Simulation summary

According to DFT (PBEsol), LiNaNb2O6 in Pmm2 has a volume per atom of 12.4 Å^3/atom.
At the HSEsol level, CrFe4Pd in F-43m shows a calculated bandgap energy of 0.00 eV.
At the DFT (r2SCAN) level, ordered ZnS0.25Se0.75 in Pmmm, #47 shows a formation enthalpy of -0.56 eV per atom.
At the vdW-DF2 level, NbRh2Zn in P4/mmm shows a lowest ω_opt(Γ) (< 0 if imaginary) of 94.01 cm⁻¹.
At the vdW-DF-cx level, Na2GeSeTe in P2_1/m, #11 (remark: doubtful) shows a harmonic average of the effective mass of holes over crystal directions of 0.343 m_e.
According to hybrid DFT (HSE06), Al2CaBa2As4 in C2/m, #12 has a calculated direct band gap of 0.928 eV.
At the DFT (PBEsol) level, LaPtCuGa in R3m shows a ρ_0λ averaged over transport directions of 13.05 10⁻¹⁶ Ω m², a basal-plane resistivity scaling figure of merit (ρ_0λ) of 10.48 10⁻¹⁶ Ω m², an out-of-plane (c-axis) ρλ product of 25.57 10⁻¹⁶ Ω m², a polycrystalline Poisson's ratio ν (Hill average) of 0.354, an isotropic aggregate V_P of 3.630 km/s and a shear sound speed (polycrystalline) of 1.725 km/s.
In the lab, unstrained InSb (F-43m) shows a volume of 33.85 Å³/atom (diffraction). At the DFT (PBEsol) level, zinc-blende InSb in F-43m (+3.6% uniaxial strain along [110]) shows a volume per atom of 34.8 Å^3/atom.